DFT results

PBE+D3(BJ) run on WMo3S4Se4 (P3m1), (0001) in-plane biaxial strain of +2% (remark: doubtful: the gap is so narrow that the bands may be inverted) finished: mean electron effective mass = 0.58 electron masses
DFT (PBEsol) run on RhCo3Ni4Al8 (P4/mmm), shear strain of +1.5% between the [110] and [001] directions finished: calculated band gap = 0.00 eV
SCAN run on Cs2Pb2Br3I3 (Pmmm) finished: mean electron effective mass = 0.19 electron masses
DFT (r2SCAN) run on BaTi3O6 (P4/mmm) finished: net magnetic moment = 0.19 μB per atom
PBE+D3(BJ) run on In8Te3Se3S2 (P3m1), -1.2% uniaxial strain parallel to [1-100] finished: mean transverse strain = 0.314 %
PET-OMat-S (machine-learned potential) run on alpha-manganese(II) sulfide (Fm-3m) (remark: not the ground state) finished: formation energy = -0.53 eV per atom [experiment: formation enthalpy = -51.2 kcal/mol, or -1.11 eV/atom (α, 298 K)]
DFT (PBEsol) run on NaH2PO3Te (Cm) finished: bulk modulus = 22 GPa
DFT (PBEsol) run on PbTiO3 (I4/mcm) finished: density = 8.351 g/cm³, mean distance to the nearest neighbour = 2.105 Å, lattice constant a = 5.537 Å, lattice constant c = 7.864 Å, mean distance from the Pb site to its 8 nearest neighbours = 2.719 Å [experiment: PbTiO3 (P4mm): density = 7.9 g/cm³ (single crystal)]
PBE+U run on CuMnP2O8 (P21/m) finished: largest spin moment on one atom = 3.870 μB
DFT (r2SCAN) run on bcc technetium finished: density of states within about 0.2 eV of the Fermi level = 1.294 states/eV per atom, mean Fermi velocity = 6.318 10⁵ m/s, energy relative to the fcc structure = 155.4 meV/atom
PBE+D3(BJ) run on lithium metaphosphate (LiPO3) (R3m) finished: formation energy = -1.99 eV per atom [experiment: LiPO3 (monoclinic, P2/c): formation enthalpy = -1254.8 kJ/mol, or -2.601 eV/atom (298 K)]
DFT (r2SCAN) run on K2VW5O18 (Cmmm) finished: largest spin moment on one atom = 0.740 μB
DFT (PBE) run on BiSbSTe2, free-standing 2D crystal, biaxial strain ε_∥ = +1.5% (remark: doubtful) finished: ionization potential = 5.25 eV
DFT (LDA) run on PbTiO2S (P4/mmm), in the CaTiO2S lattice finished: calculated band gap = 0.00 eV
DFT (PBEsol) run on MnZnTe2 (P-4m2), +1.5% biaxial strain in (001), no Poisson relaxation finished: mean distance to the nearest neighbour = 2.664 Å, shortest distance from Te to its first shell of neighbours = 2.659 Å, longest distance from Te to its first shell of neighbours = 2.679 Å
DFT (PBE) run on ordered Hf0.5Ti0.5O2 (Pnc2) finished: longest distance from O to its first shell of neighbours = 2.247 Å
DFT (PBE) run on BaCaTi2O6 (P4/mmm), at 8 gigapascals finished: calculated band gap = 1.82 eV
DFT (PBEsol) run on Ag3Cu2NiSn2 (Amm2) finished: volume = 15.9 Å³ per atom
AM05 run on ordered In0.2Al0.8N (R-3m), -2.25% biaxial strain in (0001), no Poisson relaxation finished: hole mass (harmonic mean over directions) = 0.691 m_e, energy relative to the unstrained cell = 19.30 meV/atom, mean in-plane stress, positive in tension = -15.85 GPa
DFT (r2SCAN) run on TiSi3O8 (P3), in the GeSi3O8 lattice finished: calculated smallest direct gap = 4.979 eV
PET-OMAD-S (machine-learned potential) run on In3GaTe3Se (Immm), +2.4% uniaxial strain parallel to [100] finished: volume = 27.2 Å³ per atom
DFT (LDA) run on InTe (I4/mcm) finished: elastic constant C44 = 18.26 GPa, Poisson's ratio (Hill average) = 0.256, longitudinal speed of sound in a polycrystal = 2.822 km/s, transverse speed of sound in a polycrystal = 1.617 km/s, elastic Debye temperature = 172.0 K [experiment: Debye temperature = 169 K (single crystal, calorimetric, T^3 term of the specific heat)]
DFT (r2SCAN) run on stannite copper cadmium germanium selenide (I-42m), (110) in-plane biaxial strain of -0.75% finished: volume = 22.9 Å³ per atom
DFT (PBE) run on chalcopyrite silver indium diselenide finished: formation energy = -0.43 eV per atom [experiment: formation enthalpy = -241.8 kJ/mol]